Simulation summary

Q: What does r2SCAN+D3(BJ) give for NbMoSe4 (Cm)?
A: The V/N is 21.0 Å3/atom.

Measurements on EuTl2 (P63/mmc) find a volume of 29.14 Å³/atom (diffraction).
Task: estimate the DFT-PBEsol result for EuTl2 (P63/mmc).
Answer: V/N 28.5 Å3/atom

Task: estimate the PET-OMat-S (machine-learned potential) result for CdZnSSe (R3m).
Answer: V/N 24.9 Å3/atom

Q: What does revTPSS give for Al2AsSb (R3m)?
A: The V/N is 26.1 Å3/atom.